LiHfZr2 (Pmm2), at 1.5 GPa; PBEsol; lattice parameter a 3.004 Å; b lattice parameter 5.000 Å; c 5.449 Å; theoretical density 7.464 g/cm^3; avg. NN distance r$_{NN}$ 3.004 Å; shortest Hf–neighbor distance in the first coordination shell 3.004 Å
Zn2NiO3 (P-3m1), -3% biaxial strain in the (0001) plane, other dimensions held; PBE; magnetic moment 0.00 μB/atom
CoNi$_{4}$Si$_{10}$ (R$\bar{3}$m, rhombohedral), -3% uniaxial strain along [0001]; PBE; average DOS within approximately ±0.4 eV of the Fermi level 0.242 states/eV per atom; strain-induced change in total energy 9.110 meV per atom; longitudinal stress in uniaxial tension (+) or compression (−) -7.543 GPa
GeSe, free-standing 2D crystal; LDA; ionization potential 4.55 eV
MoTaSi$_{2}$ (R$\bar{3}$m, rhombohedral); PBE; average DOS within approximately ±0.2 eV of the Fermi level 0.911 states/eV per atom; average band velocity magnitude at E$_{F}$ 3.656 10⁵ m/s; VRH shear modulus G 40.51 GPa; Hill-averaged Young's modulus 112.4 GPa; C11 229.7 GPa; C12 121.8 GPa
MoReS$_{2}$Te$_{2}$ (P3m1, trigonal), -4.5% biaxial strain in the (0001) plane; PBE+D3(BJ); lattice parameter a 3.136 Å; c 13.27 Å; theoretical density 8.841 g/cm^3; avg. NN distance r$_{NN}$ 2.492 Å; shortest S–neighbor distance in the first coordination shell 2.346 Å; longest center-to-vertex distance in the S coordination polyhedron 2.376 Å
ZrGeO4 (Cmmm); PBEsol; lowest Γ-point phonon frequency excluding acoustic modes (imaginary reported as negative) 122.8 cm⁻¹; orientationally averaged electronic relative permittivity ε$_{r}$,∞ 4.934; n$_{avg}$ (long-wavelength limit, mean over directions) 2.221
InGa$_{2}$PAs$_{2}$ (P3m1, trigonal); PET-OMAD-S (machine-learned potential); volume per atom 23.6 Å^3/atom
hcp Ru (P6$_{3}$/mmc, hexagonal); r²SCAN; volume per atom 13.6 Å^3/atom [measured: volume 13.57 Å³/atom (diffraction)]
Ni$_{5}$Te$_{8}$ (P$\bar{3}$m1, trigonal), -0.8% biaxial strain in the (11-20) plane; PBE; lattice parameter a 7.812 Å; c 5.295 Å; theoretical density 7.745 g/cm^3; avg. NN distance r$_{NN}$ 2.605 Å; shortest Te–neighbor distance in the first coordination shell 2.594 Å; longest center-to-vertex distance in the Te coordination polyhedron 2.658 Å
KLaTi$_{2}$O$_{6}$ (Amm2, orthorhombic); PBE; conduction-band effective mass 1.00 m0
SrZrPt$_{2}$Bi$_{2}$ (R3m, rhombohedral); PBE; bulk modulus B$_{0}$ 62 GPa